Simulation summary

1. ZrAs [P63/mmc], started as NiAs type: MS1 DOS within ~0.2 eV of E_F 0.537 states/eV per atom, average Fermi velocity 4.639 10⁵ m/s, structural energy difference relative to the P63/mmc form 68.52 meV per atom
2. NaLi₂P [Fm3̄m]: HSE06 calculated VBM–CBM gap 2.14 eV
3. AgCuIn₂Se₂Te₂ [C2]: optPBE-vdW formation enthalpy -0.32 eV atom⁻¹
4. Al4N3P [Pm], -1.5% biaxial strain in the (001) plane: HSE06 a 5.207 Å, cell parameter along the b axis 3.225 Å, unit-cell parameter c 5.810 Å, ρ 3.080 g/cm³, average nearest-neighbor distance 1.929 Å, distance from aluminum to the closest atom in its first coordination shell 1.844 Å
5. Cu₂FeBr₄ [I4̄2m]: PBEsol formation enthalpy -0.40 eV atom⁻¹
6. ZnV2O6 [Amm2], at 8 GPa: HSEsol calculated VBM–CBM gap 3.16 eV [observed: ZnV2O6 (C2/m) at ambient pressure: band gap = 2.09 eV (powder, diffuse reflectance)]
7. KLiCdO₂ [C2/m]: PBEsol (remark: without LO-TO splitting) highest Γ-point phonon frequency 508 cm⁻¹
8. CsInZrF₆ [C2]: r²SCAN (remark: doubtful: it relaxed to a cell whose proportions differ from the given one's by over 8%) formation enthalpy -3.33 eV atom⁻¹
9. L21 NbRu₂Al, +0.5% biaxial strain in the (001) plane: MS0 average volume per atom 14.6 Å³/atom [observed: unstrained NbRu2Al (Fm-3m): volume = 14.43 Å³/atom (diffraction)]
10. CsMgZn₃Bi₃ [Pmm2]: MACE-MPA-0 (machine-learned potential) softest optical mode frequency at q = 0 (negative if unstable) -27.80 cm⁻¹
11. BaSrCoPdN [Imma]: LDA DOS within ~0.4 eV of E_F 0.489 states/eV per atom
12. HfNiAg [I4mm]: PET-OMat-S (machine-learned potential) elastic constant C44 59.67 GPa, Poisson's ratio (Hill) 0.326, polycrystalline longitudinal elastic wave velocity v_l 4.157 km/s, transverse acoustic velocity v_T in polycrystalline form 2.113 km/s, Debye temperature derived from elastic moduli 277.3 K
13. In₃GaP₃As [Amm2]: PBEsol softest optical mode frequency at q = 0 (negative if unstable) 50.71 cm⁻¹, lattice thermal conductivity (κ_xx + κ_yy + κ_zz)/3 at 300 K 27.54 W/m·K, mean κ_lat of the monoisotopic crystal at T = 300 K 27.71 W/m·K
14. SrZn₂N₂ [P3̄m1]: HSE06 calculated VBM–CBM gap 1.67 eV [observed: band gap = 1.6 eV (powder)]
15. rock-salt ZrN [Fm-3m], +3% biaxial strain in the (111) plane: TM product of resistivity and electron mean free path in the ab plane 7.113 10⁻¹⁶ Ω m², ρλ along the c-axis 6.982 10⁻¹⁶ Ω m², strain-induced change in total energy 26.45 meV per atom, mean in-plane stress (negative in compression) 12.15 GPa
16. Ca₂SnTe₃ [Immm]: HISS+SOC calculated VBM–CBM gap 1.55 eV
17. In₃Ga₂As₅ [R3m]: r²SCAN softest optical mode frequency at q = 0 (negative if unstable) 34.92 cm⁻¹
18. K₂GaYO₄ [P2/m]: LDA (remark: doubtful) directionally averaged hole effective mass (harmonic mean) 1.002 m0
19. Nb₂Fe [I4/mcm]: PBEsol elastic constant C33 308.5 GPa, elastic constant C44 53.87 GPa, Poisson's ratio (Hill) 0.378, polycrystalline longitudinal elastic wave velocity v_l 5.721 km/s, transverse acoustic velocity v_T in polycrystalline form 2.533 km/s, Debye temperature derived from elastic moduli 343.6 K
20. ZrTaNb [I4mm]: r2SCAN-L DOS within ~0.2 eV of E_F 1.383 states/eV per atom, average Fermi velocity 3.467 10⁵ m/s
21. Sc₄N₂O₃ [C2/m]: r²SCAN average volume per atom 12.4 Å³/atom
22. InGaSb₂ [Pmm2]: HSE12s+SOC calculated VBM–CBM gap 0.00 eV [observed: Ga0.5In0.5Sb (alloy, F-43m): band gap = 0.43 eV]
23. In₂Ga₂TeSeS₂ [Cm]: SCAN (remark: doubtful: it includes the strain energy of another functional's geometry) enthalpy of mixing ΔH_mix from the Cm end members Ga₄TeSeS₂ and In₄TeSeS₂ 10.68 meV per atom
24. SnMoS₃Te [P3m1], at 4 GPa: r2SCAN+D3(BJ) softest optical mode frequency at q = 0 (negative if unstable) 23.06 cm⁻¹
25. AgBr₃ [R3̄m]: PET-MAD-S 1.6 (machine-learned potential) (remark: without LO-TO splitting) highest Γ-point phonon frequency 177 cm⁻¹
26. 2H delafossite AgAlO₂: PBEsol formation enthalpy -2.02 eV atom⁻¹
27. Mg2PdAuAl [C2/c]: MACE-MPA-0 (machine-learned potential) transverse acoustic velocity v_T in polycrystalline form 2.083 km/s, Debye temperature derived from elastic moduli 263.6 K
28. Mo₂Si [I4/mcm]: r²SCAN DOS within ~0.2 eV of E_F 0.722 states/eV per atom, unscreened plasma energy averaged over polarisation directions 4.832 eV, Drude ħω_p (ab-plane component) 4.009 eV, Drude plasma energy ħω_p along the c axis 6.157 eV, product of resistivity and electron mean free path, averaged over directions 10.03 10⁻¹⁶ Ω m², product of resistivity and electron mean free path in the ab plane 14.34 10⁻¹⁶ Ω m²
29. M-type LuTaO4 [C2/c], -1% uniaxial strain along [001]: r2SCAN+rVV10 strain-induced change in total energy 1.117 meV per atom, applied uniaxial stress (σ > 0 for tension) -3.042 GPa
30. ZrSe [Cmcm]: HSE06 calculated VBM–CBM gap 0.00 eV
31. MgTiRu2 [P4/mmm], on the lattice of MgVRu2: optB88-vdW DOS within ~0.2 eV of E_F 0.906 states/eV per atom, average Fermi velocity 4.051 10⁵ m/s
32. V₅Ga [Cmmm], on the lattice of V5Si: HSE06 DOS within ~0.2 eV of E_F 0.803 states/eV per atom